Calculated properties

A sheet of BiSb5Te9 (+2% uniaxial strain in its plane, at right angles to a shortest lattice vector, other dimensions held) was studied in DFT (PBE), where its ionization potential equals 5.13 eV.

BiNbO4 (Pnna) was studied in DFT (PBE), where its cell parameter a equals 5.806 Å, its lattice parameter b equals 11.81 Å, its c equals 5.075 Å, its ρ equals 6.984 g/cm3 and its mean NN distance equals 1.957 Å. Experimentally, it has a = 5.683, b = 11.717, c = 4.985 Å (diffraction, on the paper's own axes). Experimentally, BiNbO4 (phase not stated) has a density of 7.297 g/cm³ (from XRD lattice parameters).

Within r2SCAN meta-GGA, Cd2SSe (P4/mmm, no. 123) is found to have an average volume per atom of 21.6 Å³ per atom.

AlInSb2 (P3m1, no. 156) (at the lattice parameters of GaAlSb2) was studied in DFT (PBEsol), where its directional harmonic mean hole mass ⟨1/m_h*⟩⁻¹ equals 0.147 m₀.

Within MACE-MPA-0 (machine-learned potential), MnCsCl3 (R-3m, no. 166) (remark: not the ground state) is found to have a formation energy from the elements of -1.64 eV/atom. In experiments on it, the formation enthalpy is -228.8 kcal/mol (MnCsCl3-I, rhombohedral, 298 K, solution calorimetry).

Within DFT (PBEsol), Co3Ir (Pm-3m, no. 221) is found to have an average volume per atom of 11.3 Å³ per atom.

Within HSE06@PBE, ZnBAlS4 (I-4, no. 82) is found to have a calculated bandgap of 3.97 eV.

Within HSE03, Ti2CaBaO6 (I-42m, no. 121) (+3.6% equibiaxial strain in (100), other strain components zero) is found to have a calculated bandgap of 3.07 eV.

Mn2NiZnAl4 (Pmmm) was studied in DFT (PBEsol), where its DOS within ~0.2 eV of E_F equals 0.429 states/eV per atom, its spin polarisation near the Fermi level equals -4.54 % and its maximum site-projected spin moment equals 2.395 μB.

PbZnSSe (P3m1) (+1.5% uniaxial strain along [1-100]) was studied in r2SCAN+D3(BJ), where its directional harmonic mean hole mass ⟨1/m_h*⟩⁻¹ equals 0.334 m₀.

Within DFT (PBE), 4H-SiC (P63mc, no. 186) (biaxial ε_∥ = +0.75%, (0001) plane) is found to have an ε_⊥ (normal to the (0001) plane) of -0.140 %.

fluorite CaF2 was studied in DFT-LDA, where its m_e* equals 0.55 m₀.

Within DFT (PBEsol), MgCaC2O6 (R-3, no. 148) (at the lattice parameters of CaCdC2O6) is found to have a total (electronic + ionic) dielectric constant of 9.7. When unstrained MgCaC2O6 (dolomite, R-3) is measured, the static permittivity is 6.8.

A sheet of Ge2SSe was studied in PET-OMat-S (machine-learned potential) (remark: doubtful: it relaxed to a cell whose proportions differ from the given one's by over 8%), where its formation energy from the elements equals -0.22 eV/atom.

GdPr2NSe3 (Pnma, no. 62) was studied in PBE+U, where its formation energy from the elements equals -2.06 eV/atom.

Within DFT (PBEsol), SnNiAu2 (Fm-3m, no. 225) (remark: without LO-TO splitting) is found to have a maximum zone-center phonon frequency (no LO-TO splitting) of 146 cm^-1.

Within r2SCAN meta-GGA, macedonite (TiPbO3) (at 8 GPa) is found to have a directional harmonic mean hole mass ⟨1/m_h*⟩⁻¹ of 0.453 m₀.

Within DFT (PBEsol), Ni6PtFe (P4/mmm, no. 123) (biaxial ε_∥ = -1.5%, (001) plane) is found to have a cell parameter a of 3.498 Å, a c of 7.185 Å, a ρ of 11.39 g/cm3, a mean NN distance of 2.457 Å, a minimum distance from Ni to its nearest neighbors of 2.452 Å and a largest Ni–ligand distance in the first coordination shell of 2.563 Å.

Within r2SCAN meta-GGA, Ag10LaBa (Pmmm, no. 47) (remark: doubtful: it includes the strain energy of another functional's geometry) is found to have a formation energy from the elements of -0.06 eV/atom.

Ta2SiGe (Immm, no. 71) was studied in AM05, where its DOS within ~0.2 eV of E_F equals 0.454 states/eV per atom and its avg. Fermi velocity v_F equals 7.004 10⁵ m/s.

Within r2SCAN meta-GGA, Sc2LuLaO6 (P-3m1, no. 164) (biaxial ε_∥ = +1%, (0001) plane) is found to have an ε_⊥ (normal to the (0001) plane) of -1.037 %.

Al3Ga3N4As2 (Pmm2, no. 25) (under uniaxial strain of +2% in the [010] direction, other dimensions fixed) was studied in DFT (PBEsol), where its calculated bandgap equals 0.00 eV.

ZrHfN2 (P-6m2, no. 187) (biaxial ε_∥ = -1.2%, (0001) plane) was studied in PET-MAD-S 1.6 (machine-learned potential), where its strain-induced change in total energy equals 5.474 meV per atom and its mean in-plane stress (negative in compression) equals -6.284 GPa.

Within MACE-MPA-0 (machine-learned potential), V6PN2 (P-31m, no. 162) is found to have an elastic constant C44 of 73.67 GPa.

Within DFT (PBE), Ni3Sb (Pmmn) (+1% uniaxial strain along [001]) is found to have a cell parameter a of 4.272 Å, a lattice parameter b of 5.310 Å, a c of 4.590 Å, a ρ of 9.499 g/cm3, a mean NN distance of 2.602 Å and a minimum distance from Ni to its nearest neighbors of 2.598 Å. When Ni3Sb (Pmmn) is measured, a = 4.301, b = 5.35, c = 4.526 Å (diffraction, on the paper's own axes).

W4K3O12 (Im-3m, no. 229) (at 12 GPa) was studied in r2SCAN meta-GGA, where its calculated bandgap equals 0.00 eV.

Within DFT (PBEsol), Pt2GeSi (Pm, no. 6) (at 6 GPa) is found to have an average volume per atom of 15.1 Å³ per atom.

Al2GaN3 (P3m1, no. 156) was studied in DFT-LDA, where its directional harmonic mean hole mass ⟨1/m_h*⟩⁻¹ equals 0.693 m₀.

PbSrO3 (I4/mcm, no. 140) was studied in DFT (PBEsol), where its calculated direct band gap equals 0.211 eV. As measured, PbSrO3 (Pnma) has a band gap of 1.76 eV (optical).

Within RPBE+D3, Al2NP (P3m1, no. 156) is found to have a formation energy from the elements of -0.65 eV/atom.

NbMn3Na2O8 (R-3m, no. 166) was studied in DFT (PBEsol) (remark: not the ground state), where its average volume per atom equals 11.7 Å³ per atom.

Sn2PbSrO6 (I-42m, no. 121) (under uniaxial strain of -1% in the [001] direction) was studied in MACE-MPA-0 (machine-learned potential), where its strain-induced change in total energy equals 0.853 meV per atom and its applied uniaxial stress (σ > 0 for tension) equals -1.992 GPa.